- BaCd2N2 (P-3m1): hybrid DFT (HSE06) calculated lowest direct band-gap energy E_dir 0.756 eV
- Li₂ClI (I-42d), -1.5% biaxial strain parallel to (001): PBE0 calculated lowest direct band-gap energy E_dir 6.253 eV
- Cs₃Ag₃P₂ (R-3m): hybrid DFT (HSE06) calculated lowest direct band-gap energy E_dir 2.125 eV
- Zr₃S₄Se₂ (P3m1): HISS calculated lowest direct band-gap energy E_dir 2.263 eV
- Sn₃S₂Se₄ (P-3m1), +4.5% biaxial strain parallel to (0001), zero out-of-plane strain: HSE06+D3 calculated lowest direct band-gap energy E_dir 1.502 eV, energy relative to the unstrained structure 42.53 meV per atom, direction-averaged in-plane stress σip (positive for tension) 5.343 GPa
- K₃AuO₂ (Ibam): hybrid DFT (HSE06) calculated lowest direct band-gap energy E_dir 3.409 eV
- HgZn₄Te₅ (R3m), at 1.5 GPa: DFT (PBEsol) calculated lowest direct band-gap energy E_dir 0.521 eV
- HfSn₂O₆ (P-31m), under uniaxial strain of +2.4% in the [0001] direction, other dimensions fixed: DFT (r2SCAN) calculated lowest direct band-gap energy E_dir 3.604 eV
- Ga₂AlP₃ (P3m1), +2% biaxial strain parallel to (0001): hybrid DFT (HSE06) calculated lowest direct band-gap energy E_dir 2.404 eV
- InGa₃AlP₅ (R3m): hybrid DFT (HSE06) calculated lowest direct band-gap energy E_dir 1.983 eV
- BaCuBSe3 (C2/m), at 6 GPa: DFT (PBEsol) calculated lowest direct band-gap energy E_dir 0.324 eV
- Ba3V2O8 (R-3m), at 4 GPa: B1WC calculated lowest direct band-gap energy E_dir 5.482 eV [expt.: Ba3V2O8 (R-3m) at ambient pressure: band gap 3.8 eV (powder, diffuse reflectance)]
- Mg₃Cd₃S₄Te₂ (P3m1), with the lattice vectors of Mg₃Zn₃S₄Te₂: hybrid DFT (HSE06) calculated lowest direct band-gap energy E_dir 1.427 eV
- Sr3BN3 (P4/mmm), on the lattice of Ca3BN3: rev-vdW-DF2 calculated lowest direct band-gap energy E_dir 0.430 eV
- In₄AlSb₃P₂ (Cm): hybrid DFT (HSE06) calculated lowest direct band-gap energy E_dir 0.731 eV
- AgSiSb (R3m): QSGW calculated lowest direct band-gap energy E_dir 2.394 eV